Crystal, Symmetry, System, Functional, Remark, Result, measured
Hg11Ga4P4Cl16, C2/m, +1% [001] uniaxial strain, DFT (LDA), -, effective mass of electrons 0.46 m₀, -
BaFCl, P4/nmm, +2.25% biaxial strain in the (001) plane, DFT-PBE, -, computed Eg 5.50 eV, -
Ba3MgMnO6, R-3c, -, PBE+U, -, maximum spin magnetic moment on a single atom 3.150 Bohr magnetons, -
MgSiO3, Ibam, -, DFT-PBE, -, cell volume per atom 14.3 Å3/atom, MgSiO3 (Pbca): volume 10.39 Å³/atom (diffraction)
SnPbSSe, P3m1, -, revTPSS, -, cell volume per atom 27.4 Å3/atom, -
HfSi5C3Ge3, Pm, -, DFT (r2SCAN), doubtful: it includes the strain energy of another functional's geometry, heat of formation 0.24 eV per atom, -
AlB6N7, Fmm2, -, r2SCAN+D3(BJ), -, heat of formation -1.29 eV per atom, -
InGaPSb, Pmm2, -, PET-OMat-S (machine-learned potential), -, cell volume per atom 28.2 Å3/atom, -